formula & symmetry & system & observed & method & remark & result \\
\hline
MgScHfFe & P4mm & (110) surface plane, 6.5 Å thick layer & - & HSE12+SOC & doubtful: it includes the strain energy of another functional's geometry & surface energy γ 1.59 J/m² \\
NiAs-type SnCu & - & - & - & AM05 & - & electronic DOS in a window of about ±0.4 eV centered on the Fermi energy 0.341 states/eV per atom \\
Hg$_2$ZnSeTe$_2$ & Cm & (010) surface plane, 6.6 Å thick layer & - & DFT-r2SCAN & - & average nearest-neighbor distance 2.575 Å; film thickness t from the outermost nuclear positions 5.013 Å; shortest interatomic distance 2.380 Å \\
Pt$_3$In$_8$Ga & Pm-3m & (111) surface plane, 3.7 Å thick layer & - & DFT-PBEsol & - & surface energy γ 0.77 J/m² \\
NbRh$_2$Al & P4/mmm & neutral rhodium antisite on the aluminum site, periodic cell with 32 atoms & - & DFT-HSE06 & - & electronic DOS in a window of about ±0.4 eV centered on the Fermi energy 0.503 states/eV per atom \\
Mg$_3$SSe$_2$ & Cc & (010) surface plane, 18.6 Å thick layer & - & DFT-HSE06 & - & average nearest-neighbor distance 2.467 Å; film thickness t from the outermost nuclear positions 16.85 Å; shortest interatomic distance 2.359 Å \\
TeSe$_2$ & R-3m & sheet, 2-layer-thick film & - & HSE06+D3 & - & EA 5.11 eV \\
Ga$_4$P$_3$As & Pm & neutral native arsenic interstitial, periodic cell with 32 atoms & - & r2SCAN+rVV10 & - & total spin magnetic moment of the cell 1 μB; highest spin moment of any atom 0.283 μB \\
Nb$_3$V$_4$Sn$_2$ & P-3m1 & (11-20) surface plane, 4.5 Å thick layer & - & DFT-r2SCAN & - & average nearest-neighbor distance 2.500 Å; film thickness t from the outermost nuclear positions 2.962 Å; shortest interatomic distance 2.400 Å \\
Ta$_2$MoMn & P4/mmm & (110) surface plane, 8.8 Å thick layer & - & DFT-r2SCAN & - & WF 4.63 eV \\
InP & - & (110) film, about 10 Å thick & - & DFT-HSE06 & - & EA 3.95 eV \\
CaCuO$_2$ & P4/mmm & - & - & optPBE-vdW & - & electronic DOS in a window of about ±0.4 eV centered on the Fermi energy 0.181 states/eV per atom \\
TiTe4 & P4/mcc & - & - & PET-OMat-S (machine-learned potential) & - & Voigt–Reuss–Hill shear modulus 20.57 GPa; Young's modulus E in the Hill approximation 50.20 GPa; C$_{11}$ 75.82 GPa; C$_{12}$ 8.47 GPa; C$_{13}$ 13.31 GPa; C$_{33}$ 50.49 GPa \\
In$_3$Ga$_2$Al$_3$P$_8$ & Cm & ruthenium on the gallium site (site 1 of 2), on 1 of 4 sublattice sites & - & DFT-PBEsol & doubtful & total spin magnetic moment of the cell 0.106 μB; highest spin moment of any atom 0.037 μB \\
NiCuZnAl & P4mm & - & - & DFT (LDA) & doubtful: it includes the strain energy of another functional's geometry & ΔH$_f$ -0.34 eV atom⁻¹ \\
ZnV$_2$O$_6$ & Amm2 & - & - & DFT-PBEsol & - & lowest zone-centre optic mode frequency (negative when imaginary) 47.44 cm-1; mean high-frequency relative permittivity 4.126; long-wavelength index of refraction (isotropic average) 2.031 \\
Ti$_3$Ir & Fm-3m & - & Ti3Ir (Pm-3n): volume 15.64 Å³/atom (diffraction) & PET-OMAD-S (machine-learned potential) & - & V/N 15.0 Å³ per atom \\
Ba2Ca7Se3Te6 & Cm & - & - & MS1 & doubtful & electron effective mass m* 0.39 m_0 \\
Ge2C & I41/amd & (110) surface, 11.0 Å film & - & rMS-RPBEl & doubtful: it includes the strain energy of another functional's geometry & surface energy γ 1.12 J/m² \\
MgAg$_3$Ga$_3$ & R-3 & neutral vacancy on the silver sublattice, relative to the pure elements, supercell of 28 atoms & - & DFT (LDA) & doubtful: it includes the strain energy of another functional's geometry & formation enthalpy 0.71 eV \\
Ge$_3$Bi$_2$S$_6$ & R3m & neutral vacancy on the sulfur sublattice (site 1 of 6), relative to the pure elements, supercell of 33 atoms & - & OFR2 & doubtful: it includes the strain energy of another functional's geometry & formation enthalpy 1.82 eV \\
CaAu$_5$GaGe & Imm2 & - & - & DFT-HSE06 & doubtful: it includes the strain energy of another functional's geometry & ΔH$_f$ -0.30 eV atom⁻¹ \\
InGaTe2 & - & neutral Ga vacancy in a sheet, 36-atom cell & - & DFT-HSE06 & doubtful & WF 5.68 eV \\
YAu8Al2 & C2/m & (110) surface, 4.0 Å film & - & DFT-HSE06 & - & calculated VBM–CBM gap 0.00 eV \\
wurtzite-stannite copper zinc germanium sulfide & Pmn2$_1$ & Ir atom occupying a Zn lattice site ($\mathrm{Ir_{Zn}}$), 1 of 4 replaced & - & r2SCAN+D3(BJ)-ATM & - & energy of substitution 3.15 eV \\
B2 YbCd & - & - & - & r2SCAN-L & - & electronic DOS in a window of about ±0.4 eV centered on the Fermi energy 0.583 states/eV per atom \\
HfS2 & - & Te substituting for S in a sheet, 1 in 24 & - & DFT-r2SCAN & - & EA 5.04 eV \\
MnAg$_3$S$_4$ & I-42m & (100) surface plane, 5.6 Å thick layer & - & DFT-PBEsol & - & total magnetic moment per atom 0.25 Bohr magnetons per atom \\
Fe7Ni3 & - & (100) film, about 13 Å thick ({110} on the underlying cubic axes), with Ru for the outermost Fe & - & DFT-r2SCAN & - & electronic DOS in a window of about ±0.2 eV centered on the Fermi energy 0.772 states/eV per atom; spin polarization ratio near the Fermi energy -64.65 %; highest spin moment of any atom 2.982 μB \\
Rb5NaO2Te & P4/mmm & As substituting for Te, 1 in 4 & - & AM05 & doubtful: it includes the strain energy of another functional's geometry & energy of substitution 2.81 eV \\
Cd7HgS7Se & Cm & Ga substituting for Cd (site 4 of 5), 1 in 14 & - & DFT (LDA) & doubtful: it includes the strain energy of another functional's geometry & energy of substitution 0.70 eV \\
CaAg$_2$Zn$_9$ & C2/m & - & - & DFT-PBEsol & - & electronic DOS in a window of about ±0.4 eV centered on the Fermi energy 0.218 states/eV per atom \\